First-principles data

perovskite-type RbNbO3 [Amm2] / hybrid DFT (HSE06) / atomic volume: 13.8 Å³/atom [expt.: volume = 13.63 Å³/atom (300 K, diffraction)]
Hf3Zr3Ru4Ir2 [Pmma], 2 + 2 superlattice / DFT (PBEsol) / atomic volume: 16.9 Å³/atom
monoclinic MoFe3Co [No. 8] / EAM (force field) / atomic volume: 12.3 Å³/atom
orthorhombic FeCo2Ni2Pt [No. 38], 1 + 1 superlattice / PET-OMat-S (machine-learned potential) / atomic volume: 11.8 Å³/atom
monoclinic NbW5 [No. 12] / PET-OMat-S (machine-learned potential) / atomic volume: 16.5 Å³/atom
ZrSnSi2O8 [P2/c], 2 + 2 superlattice / DFT (PBEsol) / effective mass of electrons: 0.53 m₀
orthorhombic AlGaSSe2 [No. 44], 1 + 1 superlattice / MN12-L / photon energy at which the absorption coefficient reaches 10 μm⁻¹: 3.838 eV / optical reflectance for 589 nm light: 17.41 % / index of refraction n for 589 nm light: 2.432 / extinction coefficient at 589 nm: 0.000 / index of refraction n for 193 nm light: 2.362 / extinction coefficient at 193 nm: 1.905
tetragonal Sc2Ir4SnGe [No. 123], 1 + 1 superlattice / DFT (LDA) / density of states N(E) averaged over approximately E_F ± 0.4 eV: 0.258 states/eV per atom
Hf2Fe2Ir2AlGa [P-4m2], 1 + 1 superlattice / vdW-DF-cx / density of states N(E) averaged over approximately E_F ± 0.4 eV: 0.304 states/eV per atom
hexagonal V4InGaC2 [No. 187], 1 + 1 superlattice / DFT (PBEsol) / density of states N(E) averaged over approximately E_F ± 0.4 eV: 0.608 states/eV per atom
triclinic Li2AgAuP4 [No. 1], 2 + 2 superlattice / N12 (remark: doubtful: it includes the strain energy of another functional's geometry) / enthalpy of formation: -0.22 eV atom⁻¹
IrIn4 [Fmmm] / DFT (r2SCAN) / enthalpy of formation: -0.15 eV atom⁻¹